Calculated properties

1. WCaBa2O6 (I4/m, tetragonal), neutral vacancy on the oxygen sublattice (6-fold site), 30 atoms per supercell: DFT-PBE (remark: doubtful) total spin magnetic moment of the cell 0.310 μ_B, highest spin moment of any atom 0.097 μ_B
2. CuNi3Co2 (Cm, monoclinic): DFT-PBEsol electronic DOS in a window of about ±0.4 eV centered on the Fermi energy 1.116 states/eV per atom, spin polarization P close to the Fermi level -66.86 %, highest spin moment of any atom 1.795 μ_B
3. Pb2TeS (P4/mmm): DFT-PBE (remark: doubtful: the cell and its end members may not have kept one structure) formation energy referenced to the Fm-3m phases of PbS and PbTe 85.82 meV/atom
4. NbHfC2 (R-3m, rhombohedral), neutral oxygen in an interstitial position, 28 atoms per supercell: MS2 electronic DOS in a window of about ±0.4 eV centered on the Fermi energy 0.247 states/eV per atom
5. In2GaP3 (Imm2), (010) surface, 18.2 Å film: WC electron affinity (EA) 4.0 eV
6. InTe (P63/mmc, hexagonal), freestanding sheet, layer count 2: PBEsol+D3 calculated band gap Eg 1.0 eV [lab value: InTe (P63/mmc): band gap = 1.8 eV (film, 2 layers, scanning tunnelling spectroscopy)]
7. GaInSb2 (P3m1, trigonal), (11-20) surface, d_slab = 9.1 Å: DFT-PBE calculated band gap Eg 0.9 eV [lab value: bulk Ga0.5In0.5Sb (alloy, F-43m): band gap = 0.43 eV]
8. MgSnO2 (P21/m), (010) surface, 3.5 Å film: DFT (r2SCAN) (remark: doubtful: it includes the strain energy of another functional's geometry) surface energy per unit area 0.9 J/m²
9. NiPt2Pd3Ge3 (Pm, monoclinic): DFT (r2SCAN) mean separation ⟨d⟩ between germanium and its 9 closest neighbors 2.576 Å
10. TiWTe4, freestanding sheet: DFT-PBE formation enthalpy -0.2 eV atom⁻¹
11. ZrGeHf4O12 (I222, orthorhombic): optB88-vdW electron effective mass m* 0.61 mₑ
12. Co9Nb2Ti (Cmmm, orthorhombic): DFT-PBE net spin moment 0.4 Bohr magnetons per atom
13. ZnHgTe2 (P-4m2, tetragonal): DFT-PBE VRH shear modulus G 20.95 GPa, Young's modulus E in the Hill approximation 55.25 GPa, stiffness matrix element C11 79.54 GPa, stiffness matrix element C12 27.12 GPa, stiffness matrix element C13 43.56 GPa, stiffness matrix element C33 69.57 GPa
14. Mg2Zn3S5 (Cm), N substituting for S (site 1 of 5), 1 in 15: DFT (r2SCAN) (remark: doubtful: the moment doesn't fit the electron count, so bands are partly filled on this k-mesh) total spin magnetic moment of the cell 0.675 μ_B, highest spin moment of any atom 0.253 μ_B
15. alpha-V2O5 (Pmmn, orthorhombic): hybrid DFT (HSE06) calculated widest band gap in the vicinity of the Fermi level 3.370 eV, calculated electronic gap between occupied and empty levels 3.370 eV [lab value: band gap = 2.24 eV (orthorhombic, semiconducting state, below transition temperature)]
16. RbNa3H4 (Pm-3m): PET-MAD-S 1.6+D3(BJ) (machine-learned potential) (remark: doubtful: the cell and its end members may not have kept one structure) formation energy referenced to the Fm-3m phases of NaH and RbH 115.5 meV/atom
17. CdZnS2 (P3m1), (11-20) surface, 3.9 Å film: DFT-PBEsol electron affinity (EA) 3.6 eV
18. GaInN2 (R-3m, rhombohedral), (010) surface, d_slab = 7.9 Å: DFT-PBE E_vac − EF 4.5 eV
19. ZrSrO3 (P4/mbm, tetragonal): rigid-ion Morse (force field) cell volume per atom 14 Å³ per atom [lab value: ZrSrO3 (Pnma): volume = 13.79 Å³/atom (diffraction)]
20. Mo2SSe3 (P3m1, trigonal), sulfur-site phosphorus, substituted fraction x = 1/4: DFT (LDA) calculated electronic gap between occupied and empty levels 0.000 eV
21. W3Ta (R-3m, rhombohedral): PET-OMAD-S (machine-learned potential) lowest Γ-point phonon frequency excluding acoustic modes (imaginary reported as negative) 134.7 1/cm
22. FeCrB8 (P2/m, monoclinic), (110) surface, d_slab = 9.9 Å: DFT-PBE (remark: doubtful) E_vac − EF 4.9 eV
23. Al2PSb (P-4m2, tetragonal), aluminum-site zinc, substituted fraction x = 1/16: DFT-PBEsol ΔE_sub 0.7 eV
24. GaKF4 (I-4m2, tetragonal), (100) surface, d_slab = 11.2 Å: DFT-PBEsol electron affinity (EA) 3.6 eV
25. HfTiO4 (Pmc21), neutral Hf interstitial, 24-atom cell: DFT (LDA) total spin magnetic moment of the cell 0.001 μ_B, highest spin moment of any atom 0.117 μ_B
26. CrTiS4 (P2/m, monoclinic), freestanding sheet, layer count 2: rev-vdW-DF2 net spin moment 0.3 Bohr magnetons per atom
27. Zn4Te3Se (P-43m, cubic): MACE-MPA-0 (machine-learned potential) K0 48 GPa
28. Nb2LiNaO6 (R3, rhombohedral), neutral native niobium interstitial, 40 atoms per supercell: DFT (LDA) total spin magnetic moment of the cell 1 μ_B, highest spin moment of any atom 0.202 μ_B
29. HgGeSe2 (Pmn21, orthorhombic), (100) surface, d_slab = 9.8 Å: DFT-PBEsol ⟨dNN⟩ 2.443 Å, slab thickness d between the centres of the outermost atoms 8.842 Å, shortest interatomic contact 2.287 Å
30. GaInNAs (P3m1, trigonal): DFT-PBE formation enthalpy 0.2 eV atom⁻¹
31. HfMgAs2 (I-42d, tetragonal): DFT-PBEsol formation enthalpy -0.4 eV atom⁻¹
32. SnGe3 (P-3m1, trigonal): DFT (r2SCAN) a 4.174 Å, lattice constant c 13.70 Å